Compound  Symmetry  Case  observed  Theory  Remark  Result
rhombohedral Pd$_{3}$S$_{2}$(10$\bar{1}$1) slab  R32  8.7 Å slab  -  TASK  -  work function 4.52 eV
monoclinic CaMnGe$_{2}$O$_{7}$  C2  neutral O monovacancy (site 2 of 4), 33 atoms per supercell  -  DD-PBE0  -  computed widest gap near the Fermi level 2.218 eV; computed gap between filled and empty levels 2.218 eV; net spin moment of the cell 9 μB; largest spin moment on one atom 3.349 μB
U3Pd3Sb4  I-43d  -  -  SOGGA  -  largest spin moment on one atom 2.010 μB
hexagonal NbRuGe(11$\bar{2}$0) slab  P$\bar{6}$m2  8.5 Å slab  -  HSE  doubtful: it includes the strain energy of another functional's geometry  surface energy 2.56 J/m2
monoclinic Zr$_{2}$Se$_{3}$Te  Cc  -  -  r2SCAN+rVV10  doubtful: it includes the strain energy of another functional's geometry  formation energy -1.43 eV/atom
monoclinic In$_{5}$Al$_{3}$P$_{3}$As$_{5}$  Pm  neutral As monovacancy (site 4 of 5), 32 atoms per supercell  -  r²SCAN  -  net spin moment of the cell 0.926 μB; largest spin moment on one atom 0.094 μB
ScTiIrNi  F-43m  (110) surface, 4.4 Å film  -  r2SCAN+rVV10  -  work function 3.71 eV
monoclinic MgCd$_{2}$S$_{2}$Se  Cm  neutral S monovacancy (site 4 of 4), 36 atoms per supercell  -  GGA-PBEsol  -  computed widest gap near the Fermi level 1.699 eV; computed gap between filled and empty levels 1.699 eV
monoclinic Ba$_{2}$Sr$_{6}$Ca(001) slab  C2/m  11.9 Å slab  -  r2SCAN+SOC  -  work function 2.18 eV
monoclinic La$_{2}$PdNiCu(010) slab  P2$_{1}$/m  8.3 Å slab  -  GGA-PBEsol  -  density of states within about 0.2 eV of the Fermi level 0.809 states/eV per atom
SrPb3Sb2O  Imm2  -  -  SevenNet-0 (machine-learned potential)  doubtful: it relaxed to a cell whose proportions differ from the given one's by over 8%  formation energy -0.63 eV/atom
Hf$_{2}$SnSe$_{6}$  -  neutral Se monovacancy in a sheet, 36 atoms per supercell  -  HSE  -  ionization potential 6.24 eV
tetragonal SrTe$_{2}$(100) slab  I4/mcm  6.9 Å slab  -  r2SCAN+SOC  doubtful: it includes the strain energy of another functional's geometry  surface energy 0.40 J/m2
orthorhombic Y$_{2}$Rh$_{2}$Zn(010) slab  Immm  11.6 Å slab  -  HSE  -  computed band gap 0.00 eV
orthorhombic Ti$_{5}$In  Amm2  -  -  vdW-DF  doubtful: it includes the strain energy of another functional's geometry  formation energy 0.02 eV/atom
MgZnTe$_{2}$  -  slab cut parallel to the (110) plane, thickness of about 11 Å, with substitution of the outermost Te by Se  -  LDA  -  electron affinity 4.10 eV
orthorhombic Sr$_{4}$Ni$_{2}$Pt$_{6}$Si$_{3}$Ge$_{5}$  Fmm2  -  -  GGA-PBEsol  -  formation energy -0.79 eV/atom
monoclinic Sn$_{3}$GeSi$_{6}$  Cm  substitutional Pb impurity at the Sn site (site 1 of 3), 1 in every 9 substituted  -  GGA-PBEsol  -  substitution energy 0.61 eV
WCu4Al3  -  (110) film, about 8 Å thick, with Ta for the outermost Al  -  r²SCAN  -  work function 4.19 eV
tetragonal Rh$_{5}$Cu(101) slab  P4/mmm  5.2 Å slab  -  GGA-PBEsol  -  computed band gap 0.00 eV
monoclinic BeCd$_{3}$SeTe$_{3}$  Cm  -  -  GGA-PBEsol  -  electron effective mass 0.11 m_e
Ga4AlN2P3  R3m  (11-20) surface, 7.2 Å film  -  HSE  -  electron affinity 3.94 eV
monoclinic LaCu$_{6}$In$_{6}$  C2/m  substitutional Mn impurity at the Cu site (site 1 of 2), 1 in every 12 substituted  -  r²SCAN  -  density of states within about 0.4 eV of the Fermi level 0.297 states/eV per atom; spin polarisation near the Fermi level -12.94 %; net spin moment of the cell 4.064 μB; largest spin moment on one atom 4.104 μB
orthorhombic HfPtGe  Pnma  -  a = 6.604, b = 3.952, c = 7.63 Å (X-ray diffraction, on the paper's own axes)  r²SCAN  -  lattice constant a 6.636 Å; lattice constant b 3.962 Å; lattice constant c 7.663 Å; density 14.71 g/cm³; mean distance to the nearest neighbour 2.590 Å; shortest distance between two atoms 2.508 Å